{"formula": "body-centered cubic Ta", "case": "+1.5% biaxial strain in the (110) plane", "experiment": "unstrained Ta (Im-3m): volume 18.01 Å³/atom (diffraction)", "xc": "PET-OMat-S (machine-learned potential)", "V/N [Å³ per atom]": 18.4}
{"formula": "hexagonal LaAgZn", "sg": "P-6m2", "case": "+2% uniaxial strain along [11-20]", "xc": "r2SCAN", "electronic density of states near the Fermi level (within about 0.2 eV) [states/eV per atom]": 0.642}
{"formula": "hexagonal IrCo3", "sg": "P-6m2", "xc": "PBEsol", "E_f [eV/atom]": 0.07}
{"formula": "rhombohedral AuVO2", "sg": "R-3m", "case": "+1.5% uniaxial strain along [0001]", "xc": "PBE+D3(BJ)", "lattice parameter a [Å]": 2.811, "mass density [g/cm3]": 8.608, "nearest-neighbor distance averaged over all atoms [Å]": 2.150, "minimum first-shell coordination distance d_min of O [Å]": 1.930, "maximum first-shell O–neighbour separation r_max [Å]": 1.930, "mean strain normal to the load axis [%]": -0.053}
{"formula": "hexagonal GaAs", "sg": "P6_3mc", "case": "on the lattice of GaP", "xc": "PBEsol", "nearest-neighbor distance averaged over all atoms [Å]": 2.354, "average nearest-neighbor distance at the 4-coordinate As site [Å]": 2.355}
{"formula": "monoclinic ordered Ga2Sb0.5P1.5As", "sg": "Cm", "case": "+2% biaxial strain in the (001) plane, other dimensions held", "xc": "PBEsol", "nearest-neighbor distance averaged over all atoms [Å]": 2.436, "minimum first-shell coordination distance d_min of Ga [Å]": 2.379, "maximum first-shell Ga–neighbour separation r_max [Å]": 2.514}
{"formula": "rhombohedral LaCo3B4O12", "sg": "R32", "case": "+1% biaxial strain in the (0001) plane", "xc": "PBEsol", "out-of-plane strain normal to (0001) [%]": -1.154}
{"formula": "tetragonal ordered Sc0.25Ga0.25Al0.5N", "sg": "P-42m", "case": "+1.5% shear strain between [001] and [100]", "xc": "PBEsol", "nearest-neighbor distance averaged over all atoms [Å]": 1.935, "minimum first-shell coordination distance d_min of Sc [Å]": 2.048, "maximum first-shell Sc–neighbour separation r_max [Å]": 2.056}